DFT results

single V atom on freestanding pristine monolayer 1H-MoTe2
functional: rev-vdW-DF2 on r2SCAN+rVV10 geometries
remark: the same calculation in r2SCAN+rVV10 missed its lab check
binding energy (at its deepest site, against the free atom, positive if bound): 4.52 eV
energy relative to the free atom (at the transition state for passing through): -1.14 eV

amorphous SiO2 with 4.1 OH per nm², reaction O-H* + HfCl4 → O-HfCl3* + HCl at a full inhibitor layer of (dimethylamino)trimethylsilane (bound by SiMe3(NMe2) + H* → SiC3H9* + C2H7N; 2.8 per nm²), 1.45 nm² cell, gas at 10 Pa
functional: transition-state theory on HSE06-D3(BJ)//r2SCAN+rVV10
remark: not checked against measurements; one patch of a glass that a learned potential made; the slab has a lower form; with estimated vibrations
log10 of the net rate per site in s⁻¹, ignoring competing reactions (150 °C): -9.8
log10 of the net rate per site in s⁻¹, ignoring competing reactions (250 °C): -8.1
log10 of the net rate per site in s⁻¹, ignoring competing reactions (350 °C): -7.0

Si substituting for Co at the coincidence interface of Si-terminated CoSi2(111) with Ti(0001), 0.86 nm² per antisite atom, 7:12 coincidence of surface unit cells, 10.9° in-plane rotation, strain in Ti of -2.2% and -2.2%
functional: RPBE
remark: not checked against measurements; an idealized interface, with no sites tried inside the Ti; the partner has distorted; the interface was relaxed in a higher electronic state
segregation energy from a substitutional site in bulk CoSi2 (negative if bound) (most stable site): -0.24 eV

gas-phase dissociation SbHMe → SbMe + H
functional: PBE0-D3(BJ)//ωB97X-D3(BJ)
remark: not checked against measurements
bond dissociation energy at 0 K: 2.56 eV

non-crystalline HfO2 with 6.7 surface OH groups per square nanometer, reaction [C2H5O]* + HfCp(NMe2)3 → NMe2* + [C2H5O]Hf(C5H5)(NMe2)2 (HfCp(NMe2)3 = (cyclopentadienyl)tris(dimethylamido)hafnium) at a full inhibitor layer of ethanol (bound by EtOH + OH* → C2H5O* + H2O; 5.9 per nm²), less one molecule per cell,, 1.19 nm² surface unit cell, gas-phase pressure of 10 Pa
functional: transition-state theory on rev-vdW-DF2//r2SCAN+rVV10
remark: not checked against measurements; a higher saddle may lie on the way; from a constrained structure, not a true saddle; one patch of a glass that a learned potential made; the constraint may raise the top; with estimated vibrations
log10 of the rate constant of the reaction from the adsorbed state in s⁻¹ (250 °C): -22.3

isolated Mn⁰–Kr⁰ atom pair, for the lowest state found, signed by the polarity of the krypton end
functional: scalar-relativistic r2SCAN
dipole moment (0.25 Å apart): 0.07 D
dipole moment (0.3 Å apart): 1.22 D
dipole moment (0.35 Å apart): 0.55 D
dipole moment (0.4 Å apart): 2.56 D
dipole moment (0.45 Å apart): 3.39 D
dipole moment (0.5 Å apart): 2.04 D

(2×1) Si(001) with H termination everywhere else, band of the rock of SiH2 bonded to Cl and Ge (one mode per cell) at the reacting site after the step SiH2Cl2(g) → SiH2Cl* + Cl* (at neighbouring atoms of two dimers in one row (bare Ge and bare Ge)), cell area 2.4 nm²
functional: r2SCAN+rVV10
remark: the product may have lower forms
harmonic wavenumber: 475 cm-1
harmonic wavenumber with D in place of H: 366 cm-1

gas-phase reaction GaHF2 → GaF2 + H
functional: a collision-limit estimate on r2SCAN-D4//PBE0-D3(BJ)
remark: not checked against measurements
log10 of an upper bound on the high-pressure rate constant in s⁻¹ (200 °C): -19.1
log10 of an upper bound on the high-pressure rate constant in s⁻¹ (300 °C): -12.9
log10 of an upper bound on the high-pressure rate constant in s⁻¹ (400 °C): -8.5

a-Si3N4 with coverages of 4.3 nm⁻² for F and 4.3 nm⁻² for NH, etch step (*N)2SiF2 + CH3F(g) → (*N)SiF3 + *N(CH3) (CH3F breaking the Si-N back bond; once the site has reacted with 1 HF), reacting Si: initial d(Si-F) = 1.58, 1.58 Å, d(Si-N) = 1.72, 1.74 Å, 1.72 Å bond broken, 1.16 nm² supercell
functional: RPBE//r2SCAN+rVV10
remark: not checked against measurements; its edge-sharing tetrahedra may be unusually reactive; one patch of a glass that a learned potential made; one site of one small amorphous model; the surface is metastable, as it has a lower form
reaction energy (from the separated reactants to the product): -0.33 eV

NiAl (Pm-3m, no. 221)
functional: r²SCAN
bulk modulus: 176 GPa
measured: bulk modulus 158 GPa

RuAl (Pm-3m), V on Ru's site at the top of the slip by [001] on (110)
functional: r²SCAN
remark: not checked against measurements; the guest's magnetic state differs between sites; this method probably overstates the magnetism; the straight path's top, though a path that relaxes sideways is lower
segregation energy (on the site nearest the fault plane, negative if bound): -0.168 eV

dissociative electron attachment to gas-phase Rh(NH3) giving Rh⁻ + NH3
functional: CCSD(T)//ωB97X-D3(BJ)
remark: not checked against measurements; spin-contaminated; an atom's spin-orbit lowering may be too small
thermochemical threshold energy at 0 K: -0.31 eV

amorphous InGaZnO_x (In/Ga/Zn molar ratio 1/2/1), O atom (bonded to 3 In; to 4 In without the defect; 3.20 Å from the defect) at an O vacancy holding one H (charge +1; as H on metal; the missing O was bonded to 3 In and 1 Ga; nearest metals In at 1.9 Å, In at 2.5 Å, In at 2.6 Å, Ga at 2.7 Å and Zn at 3.0 Å)
functional: r²SCAN
remark: such values missed their lab check; a learned potential made the glass; includes a lasting rearrangement of the glass
quadrupole coupling C_Q of ¹⁷O: 3.17 MHz
field-gradient asymmetry η: 0.66

amorphous InGaZnO_x (In/Ga/Zn molar ratio 4/1/1), O atom (bonded to 2 In and 2 Zn; to 2 In and 1 Zn without the defect; 3.87 Å from the defect) at interstitial H (charge -1; as a hydroxyl; nearest metals Ga at 2.5 Å, Zn at 2.7 Å, In at 2.7 Å, Zn at 3.1 Å and In at 3.2 Å)
functional: HSE06 on r2SCAN geometries
remark: such values missed their lab check; a learned potential made the glass; it may ionize in a larger cell; metals trap two of the electrons, and in HSE06 such forms are almost never as stable as charge +1
quadrupole coupling C_Q of ¹⁷O: 2.82 MHz

one Si atom occupying the Ni lattice site 0.1 Å below the Ni/Si-terminated (010) face of NiSi, indexed with b < a < c
functional: RPBE on rescaled rev-vdW-DF2 geometries
remark: the same calculation in rev-vdW-DF2 missed its lab check on pure metals
substitution energy (Si taken from solid Si, Ni returned to ferromagnetic solid Ni): 0.81 eV
segregation energy (from the like site 5.0 Å deep, negative if this site is favored): -1.66 eV

rock-salt MgO with 1 Be for Mg in 16 formula units, (001) film at -1% biaxial strain, space group Cm, pseudocubic axes a ≤ b
functional: LDA
remark: the same calculation in r2SCAN+rVV10 missed its lab check; r2SCAN+rVV10 missed a lab check of how strain shifts anatase's soft mode
soft-mode frequency along a: 396 cm-1
soft-mode frequency along b: 396 cm-1
soft-mode frequency along c: 365 cm-1
soft-mode share of the ionic permittivity along a: 0.11
soft-mode share of the ionic permittivity along b: 0.11
soft-mode share of the ionic permittivity along c: 0.21